Relaxed structures from a DFT study of Br on N's site in InN (P63mc)

They can include metastable forms and reference structures, such as a clean host or a free molecule. Learned potentials proposed many of the starting structures, and made any amorphous part.

A periodic cell (BrIn36N35, charge +2), relaxed in r2SCAN with forces of up to 0.14 eV/Å left:
72
Lattice="10.6423 0 0 5.3212 9.2165 0 0 0 11.4437" pbc="T T T"
Br 10.646 2.056 2.038
N 3.565 2.056 2.147
N 7.078 2.059 2.148
N 8.848 5.13 2.146
N 12.434 5.131 2.148
N 7.094 8.168 2.145
N 14.193 8.17 2.148
N 5.32 5.117 2.156
N 10.642 8.191 2.162
In 5.321 1.028 2.83
In 8.866 7.166 2.832
In 12.42 7.167 2.831
In 3.556 4.1 2.852
In 7.082 4.102 2.854
In 5.321 7.151 2.853
In 2.132 0.812 3.048
In 8.508 0.816 3.051
In 10.639 4.516 3.052
N 5.33 1.025 4.996
N 3.557 4.103 5.008
N 7.097 4.105 5.009
N 5.329 7.166 5.01
N 8.88 7.178 4.999
N 12.42 7.179 4.997
N 1.798 1.016 5.124
N 8.859 1.018 5.123
N 10.648 4.125 5.129
In 3.603 2.084 5.742
In 7.056 2.087 5.744
In 5.327 5.123 5.716
In 8.822 5.154 5.745
In 12.476 5.155 5.745
In 7.098 8.139 5.746
In 14.203 8.141 5.745
In 10.651 8.201 5.713
In 10.65 2.055 5.759
N 3.583 2.067 7.882
N 7.058 2.069 7.884
N 5.319 5.117 7.879
N 8.829 5.144 7.886
N 12.451 5.142 7.885
N 7.095 8.146 7.886
N 14.191 8.148 7.885
N 10.643 8.193 7.881
N 10.643 2.048 7.973
In 1.853 0.975 8.464
In 8.79 0.978 8.467
In 10.64 4.188 8.464
In 5.321 1.015 8.6
In 3.559 4.103 8.593
In 7.078 4.104 8.594
In 5.32 7.148 8.593
In 8.879 7.175 8.6
In 12.407 7.174 8.6
N 1.83 0.998 10.647
N 10.649 4.158 10.648
N 8.831 1.002 10.65
In 10.652 2.054 10.738
N 5.33 1.029 10.765
N 3.551 4.098 10.759
N 7.104 4.099 10.76
N 5.328 7.173 10.759
N 8.877 7.173 10.764
N 12.425 7.174 10.765
In 3.546 2.051 11.414
In 7.113 2.051 11.415
In 5.327 5.123 11.436
In 8.881 5.118 11.413
In 12.418 5.119 11.414
In 7.098 8.204 11.412
In 10.65 8.198 11.435
In 14.202 8.207 11.414

A periodic cell (BrIn70N69, charge +2), relaxed in r2SCAN:
140
Lattice="10.6423 6.1444 -5.7219 3.5474 12.2887 5.7219 12.4161 -3.0722 5.7219" pbc="T T T"
Br 10.642 8.193 -3.66
N 8.832 5.054 -3.587
N 12.44 5.066 -3.583
In 7.047 4.016 -2.887
In 10.639 4.095 -2.868
In 8.453 6.929 -2.711
In 12.83 6.936 -2.705
N 1.829 0.996 -0.796
N 7.092 4.098 -0.718
N 10.638 4.111 -0.709
N 14.182 4.107 -0.729
N 17.73 4.095 -0.712
N 8.842 7.152 -0.652
N 15.968 7.178 -0.71
N 14.19 10.239 -0.697
N 12.428 13.31 -0.71
N 12.448 7.156 -0.643
N 10.649 10.274 -0.642
In 3.553 2.048 -0.032
In 7.097 2.05 -0.017
In 10.63 2.055 -0.04
In 14.209 2.058 -0.045
In 5.317 5.117 -0.018
In 8.863 5.083 0.033
In 12.413 5.083 0.031
In 15.956 5.126 -0.035
In 19.503 5.115 -0.041
In 7.06 8.205 0.033
In 10.642 8.192 -0.039
In 14.227 8.217 0.041
In 17.748 8.194 -0.006
In 8.835 11.28 0.032
In 12.457 11.284 0.042
In 15.966 11.265 0.002
In 14.197 14.344 -0.005
N 3.624 2.056 2.144
N 7.14 2.067 2.148
N 10.624 2.079 2.124
N 14.225 2.08 2.12
N 15.921 5.141 2.131
N 19.434 5.121 2.135
N 1.818 5.181 2.144
N 10.64 8.191 2.121
N 21.249 8.24 2.14
N 19.473 11.278 2.146
N 10.64 14.29 2.132
N 17.73 14.298 2.146
N 5.315 -1.02 2.152
N 17.737 2.048 2.152
N 5.315 5.117 2.151
N 8.858 5.123 2.181
N 12.399 5.117 2.179
N 7.092 8.182 2.18
N 14.189 8.203 2.191
N 17.745 8.193 2.164
N 8.857 11.252 2.179
N 12.425 11.26 2.191
N 15.953 11.259 2.17
N 14.195 14.344 2.164
In 12.424 1.12 2.736
In 5.415 1.026 2.842
In 8.89 1.024 2.841
In 15.962 1.024 2.837
In 17.642 4.096 2.834
In 8.875 7.172 2.848
In 12.406 7.172 2.84
In 15.966 7.173 2.846
In 10.641 10.231 2.84
In 21.241 10.306 2.827
In 12.423 13.314 2.847
In 19.515 13.315 2.831
In 17.773 16.315 2.827
In 3.556 4.101 2.865
In 7.085 4.102 2.861
In 10.625 4.105 2.868
In 14.178 4.111 2.855
In 5.321 7.158 2.861
In 19.507 7.166 2.854
In 7.094 10.222 2.867
In 14.196 10.244 2.891
In 17.722 10.242 2.861
In 8.875 13.297 2.854
In 15.957 13.3 2.862
In 23.064 7.642 3.019
N 10.59 -2.081 4.922
N 12.42 1.084 4.926
In 12.416 -1.025 5.031
N 8.877 1.018 5.016
N 15.956 1.019 5.012
N 7.087 4.091 5.025
N 10.636 4.095 5.031
N 14.192 4.098 5.021
N 17.738 4.091 5.004
N 5.314 7.162 5.025
N 8.87 7.168 5.012
N 12.406 7.162 5.004
N 15.967 7.158 5.005
N 19.522 7.155 5.013
N 3.547 10.248 5.015
N 7.092 10.233 5.03
N 10.633 10.233 5.004
N 17.737 10.243 5.042
N 21.291 10.228 4.994
N 8.873 13.312 5.021
N 12.411 13.319 5.006
N 15.966 13.309 5.042
N 19.522 13.318 4.996
N 23.055 13.305 5.01
N 14.197 10.243 5.063
In 10.643 2.048 5.689
In 14.192 2.053 5.691
In 8.857 5.124 5.7
In 12.412 5.122 5.702
In 15.966 5.12 5.704
In 7.092 8.18 5.7
In 10.64 8.191 5.7
In 14.186 8.17 5.679
In 17.736 8.178 5.681
In 5.322 11.264 5.687
In 8.868 11.26 5.701
In 12.395 11.272 5.679
In 15.968 11.267 5.749
In 19.529 11.277 5.676
In 23.06 11.255 5.688
In 21.287 14.338 5.699
In 24.824 14.33 5.681
N 14.185 8.151 7.845
N 17.755 8.162 7.845
N 12.378 11.281 7.845
N 19.556 11.28 7.842
N 12.416 5.112 7.875
N 16.002 5.149 7.869
N 10.643 8.193 7.869
N 15.966 11.267 7.98
In 14.108 10.193 8.452
In 17.825 10.2 8.457
In 14.238 4.175 8.564
In 12.405 7.161 8.562
In 15.975 7.187 8.562
In 10.631 10.235 8.561

A periodic cell (BrIn36N35, charge +2), relaxed in HSE06 with forces of up to 0.19 eV/Å left:
72
Lattice="10.6423 0 0 5.3212 9.2165 0 0 0 11.4437" pbc="T T T"
In 5.327 5.125 0.004
Br 10.646 2.051 2.031
N 3.563 2.055 2.15
N 8.852 5.129 2.148
N 12.432 5.129 2.148
N 7.094 8.172 2.146
N 14.192 8.174 2.148
N 7.08 2.056 2.151
N 5.321 5.119 2.169
N 10.643 8.191 2.162
In 5.321 1.03 2.83
In 8.862 7.165 2.829
In 12.424 7.164 2.829
In 3.554 4.1 2.861
In 7.086 4.101 2.861
In 5.321 7.157 2.861
In 2.11 0.826 3.035
In 8.533 0.828 3.038
In 10.641 4.486 3.037
N 5.328 1.025 4.997
N 3.558 4.104 5.018
N 7.096 4.105 5.019
N 5.328 7.166 5.019
N 8.88 7.177 4.997
N 12.42 7.177 4.996
N 1.8 1.016 5.112
N 8.855 1.017 5.111
N 10.647 4.127 5.114
In 3.598 2.082 5.744
In 7.058 2.083 5.745
In 10.649 2.055 5.74
In 5.327 5.125 5.728
In 8.827 5.152 5.746
In 12.47 5.152 5.745
In 7.099 8.144 5.745
In 14.2 8.145 5.745
In 10.65 8.199 5.715
N 3.582 2.066 7.883
N 7.061 2.067 7.885
N 5.32 5.119 7.893
N 8.834 5.141 7.885
N 12.45 5.141 7.884
N 7.096 8.151 7.884
N 10.643 8.193 7.881
N 14.191 8.152 7.884
N 10.642 2.048 7.956
In 1.847 0.981 8.467
In 8.796 0.981 8.47
In 10.642 4.182 8.466
In 5.322 1.015 8.597
In 3.556 4.101 8.599
In 7.084 4.102 8.599
In 5.321 7.155 8.598
In 8.878 7.173 8.596
In 12.408 7.173 8.596
N 1.827 1 10.649
N 10.648 4.156 10.648
N 8.833 1.003 10.652
N 5.33 1.028 10.761
In 10.651 2.054 10.751
N 3.552 4.098 10.765
N 7.102 4.1 10.765
N 5.328 7.173 10.764
N 8.877 7.173 10.758
N 12.423 7.174 10.76
In 3.548 2.049 11.413
In 7.109 2.051 11.413
In 8.88 5.121 11.411
In 12.418 5.121 11.411
In 7.1 8.202 11.41
In 10.649 8.197 11.431
In 14.199 8.203 11.411

A periodic cell (BrIn36N35, charge +1, net moment 1 μB), relaxed in HSE06 with forces of up to 0.21 eV/Å left:
72
Lattice="10.6423 0 0 5.3212 9.2165 0 0 0 11.4437" pbc="T T T"
Br 10.656 2.05 2.042
N 3.579 2.056 2.15
N 7.086 2.058 2.15
N 8.86 5.134 2.146
N 12.444 5.135 2.149
N 7.107 8.169 2.147
N 14.199 8.169 2.148
N 5.332 5.119 2.161
N 10.654 8.192 2.159
In 5.332 1.024 2.833
In 8.877 7.168 2.833
In 12.428 7.168 2.836
In 3.567 4.1 2.856
In 7.094 4.102 2.858
In 5.331 7.154 2.856
In 2.148 0.81 3.047
In 8.516 0.813 3.045
In 10.651 4.518 3.044
N 5.336 1.024 4.999
N 3.565 4.102 5.011
N 7.104 4.102 5.014
N 5.335 7.164 5.013
N 8.885 7.175 5
N 12.428 7.175 5
N 1.807 1.014 5.117
N 8.864 1.015 5.114
N 10.656 4.123 5.116
In 3.609 2.082 5.743
In 7.065 2.082 5.744
In 5.335 5.123 5.723
In 8.833 5.15 5.744
In 12.481 5.15 5.744
In 7.105 8.139 5.746
In 14.21 8.141 5.745
In 10.657 8.197 5.709
In 10.657 2.053 5.75
N 3.593 2.068 7.882
N 7.072 2.068 7.883
N 5.331 5.12 7.886
N 8.845 5.144 7.883
N 12.461 5.142 7.884
N 7.107 8.151 7.885
N 10.654 8.194 7.879
N 14.201 8.154 7.884
N 10.654 2.049 7.97
In 1.861 0.979 8.465
In 8.803 0.98 8.471
In 10.652 4.187 8.465
In 5.332 1.016 8.597
In 3.569 4.103 8.594
In 7.092 4.104 8.591
In 5.331 7.153 8.594
In 8.889 7.174 8.596
In 12.419 7.174 8.595
N 1.835 1 10.646
N 10.657 4.156 10.647
N 8.84 1.004 10.652
In 10.66 2.054 10.725
N 5.337 1.029 10.761
N 3.56 4.098 10.759
N 7.111 4.1 10.757
N 5.337 7.174 10.759
N 8.885 7.174 10.76
N 12.432 7.174 10.759
In 3.555 2.05 11.414
In 7.119 2.053 11.414
In 5.336 5.124 11.441
In 8.888 5.12 11.411
In 12.427 5.121 11.413
In 7.108 8.204 11.412
In 10.66 8.197 11.433
In 14.209 8.204 11.413

A periodic cell (BrIn36N35, charge +2), relaxed in DD-RSH-CAM with forces of up to 0.20 eV/Å left:
72
Lattice="10.6423 0 0 5.3212 9.2165 0 0 0 11.4437" pbc="T T T"
In 5.327 5.125 0.004
Br 10.645 2.05 2.029
N 3.563 2.055 2.15
N 8.852 5.129 2.148
N 12.432 5.128 2.148
N 7.094 8.172 2.146
N 14.192 8.173 2.148
N 7.08 2.056 2.15
N 5.321 5.118 2.17
N 10.643 8.191 2.162
In 5.321 1.031 2.829
In 8.861 7.165 2.828
In 12.424 7.163 2.828
In 3.554 4.099 2.861
In 7.086 4.1 2.861
In 5.321 7.158 2.861
In 2.109 0.826 3.036
In 8.534 0.829 3.039
In 10.641 4.485 3.038
N 5.329 1.025 4.996
N 3.559 4.104 5.018
N 7.096 4.105 5.019
N 5.328 7.166 5.019
N 8.88 7.178 4.996
N 12.42 7.178 4.996
N 1.801 1.016 5.115
N 8.855 1.017 5.114
N 10.647 4.128 5.117
In 3.599 2.082 5.744
In 7.058 2.083 5.745
In 10.649 2.055 5.742
In 5.327 5.125 5.728
In 8.827 5.153 5.746
In 12.47 5.152 5.744
In 7.099 8.144 5.745
In 14.2 8.145 5.745
In 10.65 8.199 5.714
N 3.582 2.066 7.884
N 7.06 2.067 7.885
N 5.32 5.118 7.894
N 8.833 5.141 7.886
N 12.451 5.141 7.884
N 7.096 8.15 7.885
N 10.643 8.193 7.882
N 14.19 8.151 7.884
N 10.642 2.048 7.96
In 1.848 0.98 8.466
In 8.795 0.981 8.469
In 10.642 4.183 8.465
In 5.321 1.015 8.597
In 3.556 4.101 8.599
In 7.084 4.102 8.599
In 5.321 7.155 8.598
In 8.878 7.173 8.596
In 12.408 7.173 8.596
N 1.828 1 10.647
N 8.832 1.003 10.649
N 10.649 4.157 10.646
In 10.652 2.054 10.748
N 5.33 1.028 10.761
N 3.553 4.099 10.766
N 7.103 4.1 10.765
N 5.328 7.173 10.764
N 8.877 7.173 10.759
N 12.423 7.174 10.76
In 3.548 2.049 11.412
In 7.109 2.051 11.413
In 8.88 5.121 11.411
In 12.417 5.121 11.411
In 7.101 8.203 11.41
In 10.65 8.197 11.431
In 14.199 8.204 11.411

A periodic cell (BrIn36N35, charge +1, net moment 1 μB), relaxed in DD-RSH-CAM with forces of up to 0.20 eV/Å left:
72
Lattice="10.6423 0 0 5.3212 9.2165 0 0 0 11.4437" pbc="T T T"
Br 10.656 2.05 2.04
N 3.578 2.055 2.15
N 7.085 2.058 2.15
N 8.86 5.134 2.147
N 12.444 5.135 2.149
N 7.107 8.169 2.147
N 14.199 8.169 2.148
N 5.332 5.119 2.162
N 10.654 8.191 2.159
In 5.331 1.025 2.832
In 8.877 7.168 2.832
In 12.428 7.167 2.834
In 3.566 4.1 2.855
In 7.095 4.102 2.858
In 5.331 7.154 2.856
In 2.147 0.81 3.048
In 8.516 0.813 3.046
In 10.651 4.517 3.045
N 5.336 1.024 4.998
N 3.566 4.103 5.011
N 7.104 4.103 5.014
N 5.335 7.165 5.013
N 8.885 7.175 4.999
N 12.428 7.175 5
N 1.808 1.014 5.12
N 8.864 1.015 5.117
N 10.656 4.124 5.119
In 3.61 2.083 5.743
In 7.065 2.083 5.744
In 5.335 5.123 5.723
In 12.481 5.15 5.744
In 8.833 5.15 5.744
In 7.105 8.139 5.746
In 14.21 8.141 5.745
In 10.658 8.197 5.709
In 10.657 2.053 5.752
N 3.593 2.068 7.883
N 7.071 2.068 7.883
N 5.331 5.12 7.886
N 8.844 5.144 7.884
N 12.461 5.143 7.884
N 7.107 8.151 7.886
N 10.654 8.194 7.88
N 14.201 8.154 7.885
N 10.654 2.049 7.973
In 1.862 0.978 8.464
In 8.802 0.98 8.47
In 10.652 4.188 8.464
In 5.332 1.016 8.597
In 3.569 4.103 8.593
In 7.092 4.104 8.591
In 5.331 7.152 8.594
In 8.888 7.174 8.596
In 12.419 7.174 8.595
N 1.836 1 10.645
N 8.84 1.003 10.65
N 10.657 4.157 10.645
In 10.66 2.054 10.721
N 5.337 1.029 10.761
N 3.56 4.098 10.76
N 7.112 4.1 10.757
N 5.337 7.174 10.759
N 8.885 7.174 10.76
N 12.432 7.174 10.76
In 3.555 2.05 11.413
In 7.119 2.053 11.414
In 5.336 5.124 11.441
In 8.889 5.12 11.411
In 12.427 5.121 11.413
In 7.108 8.205 11.412
In 10.659 8.198 11.433
In 14.209 8.205 11.413
